How well do first-principles methods describe Ca3Co2O6 (R-3c)?

Bulk modulus. Calculations give 146 GPa with r2SCAN. In the lab it is 154 GPa (powder, 295 K, synchrotron XRD in a diamond anvil cell to 32 GPa).

Lattice constant a. Calculations give 9.116 Å with PBE+U, 9.029 Å with r2SCAN and 9.055 Å with HSE06. In the lab it is 9.078 Å (powder, 300 K, X-ray diffraction), 9.079 Å and 9.085 Å (powder).

Net moment. Calculations give 0.363 μB/atom with PBEsol, 0 μB/atom with PBE+U, 0.339 μB/atom with v2-sregTM, 0 μB/atom with r2SCAN and 0.364 μB/atom with HSE06. Measurements give 0.4182 μB (saturation moment per atom, single crystal, 10 K, SQUID magnetometry) and 0.4364 μB (saturation moment per atom, Ca3Co2O6-type chain structure, magnetization).